Simulation summary

SnGeSTe (space group Cm) by LDA => volume per atom 24.8 A^3/atom
BaSrLaRuO6 (space group R3) by PBEsol => magnetic moment 0.30 μB/atom
(110) AuCuCd₂Pb₂ surface (space group F222), 4.8 Å film by revPBE+D3(BJ) (remark: doubtful) => density of states within about 0.2 eV of the Fermi energy 0.437 states/eV per atom
Ge2SSe (space group P21/m), sheet, 2 layers by SCAN => ionization potential 4.83 eV [experiment: Ge2SSe (alloy, Pnma): ionisation energy 5.6 eV (XPS)]
InGaN2 (space group P-4m2), neutral Ga vacancy, under -0.5% of biaxial strain in the (001) plane (on the ordered crystal's own axes), 32-atom cell by PBEsol0 (remark: doubtful) => theoretical width of the largest electronic gap close to E_F 1.322 eV [experiment: In0.5Ga0.5N (alloy, wurtzite, P63mc): band gap 1.75 eV (film, 295 K, optical absorption)]
Heusler TiFe₂Sn by PBEsol => lattice constant a 5.959 Å [experiment: a = 6.065 Å (L2_1 full Heusler, 300 K, synchrotron powder XRD)]
WNb₂ (space group P3̄m1), neutral W vacancy defect, under +1% of biaxial strain in the (0001) plane ({111} on the underlying cubic axes), 27-atom cell by PBE => avg. 1NN radial relaxation around the defect (+ outward, − inward) -0.045 Å, largest displacement of a host atom 0.068 Å
WGeSi (space group I4mm) by PBEsol (remark: without LO-TO splitting) => highest-frequency Γ mode without LO–TO splitting 373 cm^-1
(001) face-centered cubic Ir surface, 3.8 Å film by vdW-DF-C09 => density of states within about 0.2 eV of the Fermi energy 1.844 states/eV per atom
BeFeNiSi (space group F4̄3m) by PET-OMat-S (machine-learned potential) => polycrystalline P-wave velocity 7.529 km/s, transverse elastic wave velocity in the polycrystal 4.060 km/s, elastic Debye temperature θ_D 630.3 K
(100) ordered In₀.₅Ga₀.₅As surface (space group Pmn2₁), 4.1 Å film by PBEsol => surface formation energy 0.45 J/m2
ordered ZnS₀.₅Se₀.₅ (space group P4̄m2), neutral S vacancy defect, 32-atom cell by r2SCAN => theoretical width of the largest electronic gap close to E_F 2.317 eV, theoretical occupied-unoccupied gap 2.317 eV
NbSe₂, freestanding sheet by GFN1-xTB (tight binding) => density of states within about 0.4 eV of the Fermi energy 0.987 states/eV per atom
beta-Si₃N₄, substitutional Al on the Si site, 1 in 12 by PBEsol => lattice constant a 7.683 Å, lattice parameter c 2.924 Å, average nearest-neighbor distance at the 4-coordinate dopant site 1.833 Å, relative change in volume per atom 1.611 %
Co₃Cu₂AgSn₂ (space group Pmm2) by PET-OMat-S (machine-learned potential) => polycrystalline shear modulus in the Voigt-Reuss-Hill approximation 40.68 GPa, modulus of elasticity (Hill average) 109.3 GPa, highest Γ-point phonon frequency of the simulation cell 229.2 cm^-1, excess enthalpy over a mechanical mixture of Pmm2 Co₃Cu₃Sn₂ and Pmm2 Co₃Ag₃Sn₂ 5.323 meV/atom, isotropic Poisson ratio (VRH) 0.343, polycrystalline P-wave velocity 4.262 km/s
InGa₂Al₂As₅ (space group Imm2), neutral In-on-As antisite defect (next to 2 Ga and 2 In), 30-atom cell by PBE+D3(BJ) => theoretical width of the largest electronic gap close to E_F 0.220 eV, theoretical occupied-unoccupied gap 0.000 eV
SnGeSi₄O₁₂ (space group C222) by r2SCAN (remark: doubtful) => reciprocal of the direction-averaged inverse hole effective mass 2.348 m_e
(112̄0) LiAgCl₂ surface (space group R3̄m), 5.6 Å film by PBE (remark: doubtful: it includes the strain energy of another functional's geometry) => surface formation energy 0.24 J/m2
WSSe (space group P3̄m1), freestanding sheet, 2 layers by PBE => electron affinity (EA) 4.10 eV
(110) rock-salt AlN surface, 7.2 Å film by PBEsol => theoretical bandgap 0.75 eV [experiment: bulk AlN (hexagonal, P63mc): band gap 6.3 eV]
(112̄0) InAl₂N₃ surface (space group P3m1), 9.8 Å film by r2SCAN => electron affinity (EA) 3.80 eV
TiZrSnSiO₈ (space group P1̄) by MACE-MPA-0 (machine-learned potential) => polycrystalline shear modulus in the Voigt-Reuss-Hill approximation 106.3 GPa, modulus of elasticity (Hill average) 272.7 GPa, highest Γ-point phonon frequency of the simulation cell 783.8 cm^-1, isotropic Poisson ratio (VRH) 0.282, polycrystalline P-wave velocity 8.222 km/s, transverse elastic wave velocity in the polycrystal 4.530 km/s
(110) YScInN₃ surface (space group I4mm), 4.7 Å film by PBE => ionization potential 3.59 eV
(001) PdNiGe surface (space group P4/nmm), 12.6 Å film by WC => density of states within about 0.2 eV of the Fermi energy 0.194 states/eV per atom